Calculated properties

compound & symmetry & case & functional & volume [Å³/atom] & experimental value \\
\hline
Hf2ZrTiO8 & No. 21 & under biaxial strain of +3.6% in the (001) plane & r2SCAN+D3(BJ) & 14 & - \\
ordered Ge0.2Si0.8C & No. 156 & - & GFN1-xTB (tight binding) & 11 & - \\
Al2B2N3Sb & No. 38 & at p = 6 GPa & DFT-PBEsol & 13 & - \\
KNaNiF4 & No. 107 & under uniaxial strain of +1% in the [110] direction & DFT-PBEsol & 14 & - \\
wurtzite ZnO & P63mc & at 5 GPa & DFT-PBE & 12 & ZnO (P63mc) at ambient pressure: volume 11.90 Å³/atom (298 K, diffraction) \\
BaSrRu2O6 & Imm2 & +0.8% biaxial strain in the (001) plane & DFT-PBE & 13 & - \\
BiFe2AlO6 & No. 146 & - & DFT-PBE & 11 & - \\
ordered CdSe0.5Te0.5 & No. 156 & under biaxial strain of -1.5% in the (0001) plane & DFT-PBEsol & 30 & - \\
Pb4As & No. 139 & - & SevenNet-0 (machine-learned potential) & 30 & - \\
TiMoCo4 & No. 187 & - & DFT-PBE & 12 & - \\
Nb4SiCN2 & No. 12 & - & DFT-PBE & 14 & - \\
Mo2P3F3 & No. 65 & at p = 1.5 GPa & PET-MAD-S 1.6 (machine-learned potential) & 20 & - \\